DFT results

PbTaF<sub>7</sub> in P2<sub>1</sub>/m, no. 11 | HSE06 | calculated bandgap energy 6.81 eV
Mg<sub>2</sub>NCl in R-3m, no. 166 | r2SCAN | calculated bandgap energy 2.97 eV
Na<sub>4</sub>FeO<sub>2</sub>F<sub>3</sub> in R-3m, no. 166 | r²SCAN+U | calculated bandgap energy 2.04 eV
P<sub>3</sub>O<sub>4</sub>F<sub>5</sub> in Cm, no. 8 | HSE06 | calculated bandgap energy 6.54 eV
Mn<sub>3</sub>NiN in P4/nmm, no. 129 | HSE06 | calculated bandgap energy 0.00 eV
TlCu2O4 in I41/a | PBE | calculated bandgap energy 0.00 eV
Rb2Pt3Te4 in R-3m | HSE06 | calculated bandgap energy 1.57 eV
RbClF<sub>4</sub> in I4/mcm, no. 140 | HSE06 | calculated bandgap energy 5.53 eV
rock-salt NaF in Fm-3m | DD-r²SCANH | calculated bandgap energy 13.00 eV [experiment: band gap 11.5 eV (approximate value)]
PbHgF<sub>3</sub> in Cmce, no. 64 | DD-r²SCANH with spin-orbit coupling | calculated bandgap energy 4.00 eV
K<sub>5</sub>AuAs<sub>2</sub> in P6<sub>3</sub>/mmc, no. 194 | HSE06 | calculated bandgap energy 1.06 eV
TaSCl in R3m, no. 160 | PBE | calculated bandgap energy 1.02 eV
LiTaN2 in P63/mmc, no spin | r2SCAN | calculated bandgap energy 0.00 eV
CdNiTc2O6 in Pc | r²SCAN+U | calculated bandgap energy 1.07 eV
zinc blende BP in F-43m, no. 216 | HSE06 | calculated bandgap energy 1.95 eV [experiment: band gap 2.1 eV]
Zr<sub>4</sub>Zn<sub>3</sub>Ga<sub>11</sub> in Pmmm, no. 47 | PBE | calculated bandgap energy 0.00 eV
As2O3 in Fdd2 | HSE06 | calculated bandgap energy 5.06 eV [experiment: As2O3 (phase not stated): band gap 4.0 eV]
YBS<sub>3</sub> in Pna2<sub>1</sub>, no. 33 | HSE06 | calculated bandgap energy 3.29 eV
SrCl<sub>2</sub> in P-3m1, no. 164 | HSE06 | calculated bandgap energy 6.47 eV [experiment: SrCl2 (Fm-3m): band gap 7.5 eV (Cl K and L2)]
AgCuMnTe<sub>2</sub> in Cc, no. 9 | r²SCANh | calculated bandgap energy 1.89 eV
CaBe<sub>2</sub>N<sub>2</sub> in I4/mcm, no. 140 | r²SCANh | calculated bandgap energy 3.63 eV
Rb<sub>3</sub>Sb<sub>2</sub>Br<sub>9</sub> in P-3m1, no. 164 | HSE06 | calculated bandgap energy 2.42 eV [experiment: optical gap 2.48 eV]
Li<sub>6</sub>CaHfO<sub>6</sub> in R3, no. 146 | HSE06 | calculated bandgap energy 6.69 eV
ThGeOTe<sub>2</sub> in P4/nmm, no. 129 | HSE06 | calculated bandgap energy 0.00 eV
CsBePO<sub>4</sub> in P-3m1, no. 164 | r2SCAN | calculated bandgap energy 6.40 eV
Ag<sub>2</sub>CaO<sub>2</sub> in I4<sub>1</sub>/amd, no. 141 | r2SCAN | calculated bandgap energy 1.66 eV
Cs<sub>3</sub>LiAg<sub>2</sub>Bi<sub>2</sub> in C2/m, no. 12 | HSE06 with spin-orbit coupling | calculated bandgap energy 1.35 eV
Tl7Ni2F11 in Cmmm | r²SCAN+U | calculated bandgap energy 2.54 eV
K<sub>2</sub>Na<sub>3</sub>AuO<sub>4</sub> in C2/m, no. 12 | HSE06 | calculated bandgap energy 3.32 eV
Rb<sub>2</sub>Lu<sub>3</sub>AsS<sub>4</sub> in R-3m, no. 166 | HSE06 | calculated bandgap energy 1.35 eV
LiSr2AuP2 in P-6m2, start: HSE06 | GW (G0W0 from HSE06) | calculated bandgap energy 0.35 eV
RbFe<sub>2</sub>Br<sub>2</sub>F<sub>5</sub> in I4/mmm, no. 139 | r²SCAN+rVV10 | calculated bandgap energy 1.58 eV